Computed values

At the BEEF-vdW level, tetragonal WPbO₄ shows a ΔEf of -2.0 eV/atom. Experiment gives it a formation enthalpy of -1121 kJ/mol (298 K, Kubaschewski's thermochemical tables).
At the r²SCAN level, Cd₆S₅Se (C222) shows a ΔEf of -0.8 eV/atom.
At the GAM level, KNaNb2Se6 (Cmm2) (remark: doubtful: it relaxed to a cell whose proportions differ from the given one's by over 8%) shows a ΔEf of -0.5 eV/atom.
According to PET-MAD-S 1.6 (machine-learned potential), W5Mo (P4/mmm) has a ΔEf of 0.0 eV/atom.
At the r²SCAN level, NiMnO2F2 (Cmmm) (remark: not the ground state; doubtful: it includes the strain energy of another functional's geometry) shows a ΔEf of -1.9 eV/atom.
At the r²SCAN+rVV10 level, MnTe₅F (P1̄) (remark: doubtful: it includes the strain energy of another functional's geometry) shows a ΔEf of -0.6 eV/atom.
At the GGA-PBEsol level, Cu₂MgSiTe₄ (I4̄2m) shows a ΔEf of -0.2 eV/atom.
According to DFT-LDA, NiPt₂IrMo₄ (Amm2) (remark: doubtful: it includes the strain energy of another functional's geometry) has a ΔEf of -0.1 eV/atom.
At the LAK level, NiPt2PdSi4 (Pm) (remark: doubtful: it includes the strain energy of another functional's geometry) shows a ΔEf of -0.5 eV/atom.
According to AM05, HfMg₂SbO₆ (R3) (remark: doubtful: it includes the strain energy of another functional's geometry) has a ΔEf of -2.4 eV/atom.
At the BEEF-vdW level, Bi₃Sc₄S (Cmmm) shows a ΔEf of -0.8 eV/atom.
At the PET-OMAD-S (machine-learned potential) level, Hg₃CdTe₄ (I4̄2m) shows a ΔEf of -0.2 eV/atom.
At the mBEEF level, Si₂Ge₃C (P3m1) (remark: doubtful: it includes the strain energy of another functional's geometry) shows a ΔEf of 0.4 eV/atom.
At the HSE level, AuSrP (I4̄m2) shows a ΔEf of -0.9 eV/atom.
At the DFT-LDA level, HfNbTe4 (P-3m1) (remark: doubtful: it includes the strain energy of another functional's geometry) shows a ΔEf of -0.6 eV/atom.
At the PET-OMat-S (machine-learned potential) level, Ir8Pt (I4/mmm) shows a ΔEf of 0.0 eV/atom.
According to BLYP, Sc4AgNi2Zn (R-3m) (remark: doubtful: it includes the strain energy of another functional's geometry) has a ΔEf of -0.4 eV/atom.
According to WC, MgGaAlS3Se (Cc) (remark: doubtful: it includes the strain energy of another functional's geometry) has a ΔEf of -1.0 eV/atom.
At the rMS-RPBEl level, Mn₄WTa₅ (P4/mmm) (remark: doubtful: it includes the strain energy of another functional's geometry) shows a ΔEf of -0.2 eV/atom.
According to GGA-PBEsol, Ca3RhCu (P21/m) has a ΔEf of -0.2 eV/atom.
According to TPSS, Ag2BaNb2O7 (I4/mmm) (remark: doubtful: it includes the strain energy of another functional's geometry) has a ΔEf of -2.0 eV/atom.
According to DFT-LDA, La5OsSe4 (I4/m) (remark: doubtful: it includes the strain energy of another functional's geometry) has a ΔEf of -1.6 eV/atom.
According to PET-OMat-S (machine-learned potential), RhCa₂ (I4/mmm) has a ΔEf of -0.3 eV/atom.
At the HSE level, Pt₄YCa₃ (I4/mmm) shows a ΔEf of -1.0 eV/atom.
According to r²SCAN, K₆OSe₂ (P3̄m1) has a ΔEf of -1.3 eV/atom.
At the HSE level, ReCuO₄ (I4₁cd) shows a ΔEf of -1.3 eV/atom.
At the MACE-MPA-0 (machine-learned potential) level, Ru₃ZrGe₂Si₂ (Pm) shows a ΔEf of -0.4 eV/atom.
According to r²SCAN, Co₄Cr₃ (I4/mmm) has a ΔEf of 0.2 eV/atom.
At the PET-OMAD-S (machine-learned potential) level, B₄P₂NSb (P3m1) shows a ΔEf of 0.1 eV/atom.
According to SOGGA, Al₅N₃P₂ (I4/mmm) has a ΔEf of -0.4 eV/atom.
At the TPSS level, V2FeC2 (Cmc21) (remark: doubtful: it includes the strain energy of another functional's geometry) shows a ΔEf of -0.3 eV/atom.
At the MACE-MPA-0 (machine-learned potential) level, Cd₂Cu₉Ge (P4/mmm) shows a ΔEf of 0.0 eV/atom.